Computed values

Crystal, Space group, System, Method, Remark, Result, experimental value
Ni3Ga2Sb4, P21/c, -, r2SCAN+rVV10, -, magnetic moment 0.00 μB per atom, -
CdMoN2, "P6_3/mmc, #194", -, r2SCAN, -, formation energy -0.17 eV per atom, -
Zr4Sb3, "I-43d, #220", (100) face, r2SCAN, -, surface energy 1.19 J/m², -
InGaV2O6, C2/m, -, r2SCAN+U, the magnetic order is undecided, largest atomic moment 1.50 μB; magnetisation 0.10 T; lead of parallel spins over the best other order -36 meV per magnetic atom, -
Mg2ZrO3, "I-4m2, #119", -, r2SCAN, -, density 4.81 g/cm³; energy above competing phases 129 meV/atom; cohesive energy 5.76 eV/atom; states at Fermi level 0.13 per eV per atom, -
Ba4Fe5Ga3O16, "P1, #1", -, HSE06, -, magnetic moment 0.18 μB per atom, -
BeGeN2, "I-42d, #122", -, HSE06, -, computed band gap 4.46 eV, "BeGeN2 (Pmc21): band gap 4.9 eV (powder, diffuse reflectance)"
Ba2Bi2OSe4, Pnma, -, r2SCAN, -, density 6.12 g/cm³; energy above competing phases 23 meV/atom; cohesive energy 3.89 eV/atom, -